Relaxed structures from a DFT study of cubic SrTiO3 (Pm-3m) with Y on 3.7% of the Sr sites (6.2×10²⁰ cm⁻³); periodic array of neutral dopants, at the undoped r2SCAN lattice

They can include metastable forms, forms that only their symmetry keeps from distorting, and reference structures, such as a clean host or a free molecule. Many lattices were held, and may come from another functional.

A doped cell (81 O, 26 Sr, 27 Ti and 1 Y atoms), relaxed in r2SCAN on the undoped crystal's lattice:
135
Lattice="11.72 0 0 0 11.72 0 0 0 11.72" pbc="T T T"
Y 0 0 0
Sr 3.907 0 0
Sr 7.813 0 0
O 1.893 1.893 0
O 9.827 1.893 0
O 5.86 1.956 0
Sr 0 3.907 0
Sr 3.913 3.913 0
Sr 7.807 3.913 0
O 1.956 5.86 0
O 5.86 5.86 0
O 9.764 5.86 0
Sr 0 7.813 0
Sr 3.913 7.807 0
Sr 7.807 7.807 0
O 1.893 9.827 0
O 5.86 9.764 0
O 9.827 9.827 0
O 1.893 0 1.893
O 9.827 0 1.893
O 0 1.893 1.893
O 3.897 1.938 1.938
O 7.823 1.938 1.938
O 1.938 3.897 1.938
O 9.782 3.897 1.938
O 1.938 7.823 1.938
O 9.782 7.823 1.938
O 0 9.827 1.893
O 3.897 9.782 1.938
O 7.823 9.782 1.938
O 5.86 0 1.956
Ti 1.953 1.953 1.953
Ti 5.86 1.95 1.95
Ti 9.767 1.953 1.953
O 5.86 3.903 1.954
O 0 5.86 1.956
Ti 1.95 5.86 1.95
O 3.903 5.86 1.954
Ti 5.86 5.86 1.957
O 7.817 5.86 1.954
Ti 9.77 5.86 1.95
O 5.86 7.817 1.954
Ti 1.953 9.767 1.953
Ti 5.86 9.77 1.95
Ti 9.767 9.767 1.953
Sr 0 0 3.907
Sr 3.913 0 3.913
Sr 7.807 0 3.913
O 1.938 1.938 3.897
O 9.782 1.938 3.897
O 5.86 1.954 3.903
Sr 0 3.913 3.913
Sr 3.909 3.909 3.909
Sr 7.811 3.909 3.909
O 1.954 5.86 3.903
O 5.86 5.86 3.906
O 9.766 5.86 3.903
Sr 0 7.807 3.913
Sr 3.909 7.811 3.909
Sr 7.811 7.811 3.909
O 1.938 9.782 3.897
O 5.86 9.766 3.903
O 9.782 9.782 3.897
O 1.956 0 5.86
O 5.86 0 5.86
O 9.764 0 5.86
O 0 1.956 5.86
Ti 1.95 1.95 5.86
O 3.903 1.954 5.86
Ti 5.86 1.957 5.86
O 7.817 1.954 5.86
Ti 9.77 1.95 5.86
O 1.954 3.903 5.86
O 5.86 3.906 5.86
O 9.766 3.903 5.86
O 0 5.86 5.86
Ti 1.957 5.86 5.86
O 3.906 5.86 5.86
Ti 5.86 5.86 5.86
O 7.814 5.86 5.86
Ti 9.763 5.86 5.86
O 1.954 7.817 5.86
O 5.86 7.814 5.86
O 9.766 7.817 5.86
O 0 9.764 5.86
Ti 1.95 9.77 5.86
O 3.903 9.766 5.86
Ti 5.86 9.763 5.86
O 7.817 9.766 5.86
Ti 9.77 9.77 5.86
Sr 0 0 7.813
Sr 3.913 0 7.807
Sr 7.807 0 7.807
O 1.938 1.938 7.823
O 9.782 1.938 7.823
O 5.86 1.954 7.817
Sr 0 3.913 7.807
Sr 3.909 3.909 7.811
Sr 7.811 3.909 7.811
O 1.954 5.86 7.817
O 5.86 5.86 7.814
O 9.766 5.86 7.817
Sr 0 7.807 7.807
Sr 3.909 7.811 7.811
Sr 7.811 7.811 7.811
O 1.938 9.782 7.823
O 5.86 9.766 7.817
O 9.782 9.782 7.823
O 1.893 0 9.827
O 5.86 0 9.764
O 9.827 0 9.827
O 0 1.893 9.827
O 3.897 1.938 9.782
O 7.823 1.938 9.782
Ti 1.953 1.953 9.767
Ti 5.86 1.95 9.77
Ti 9.767 1.953 9.767
O 1.938 3.897 9.782
O 5.86 3.903 9.766
O 9.782 3.897 9.782
O 0 5.86 9.764
Ti 1.95 5.86 9.77
O 3.903 5.86 9.766
Ti 5.86 5.86 9.763
O 7.817 5.86 9.766
Ti 9.77 5.86 9.77
O 1.938 7.823 9.782
O 5.86 7.817 9.766
O 9.782 7.823 9.782
O 0 9.827 9.827
Ti 1.953 9.767 9.767
O 3.897 9.782 9.782
Ti 5.86 9.77 9.77
O 7.823 9.782 9.782
Ti 9.767 9.767 9.767
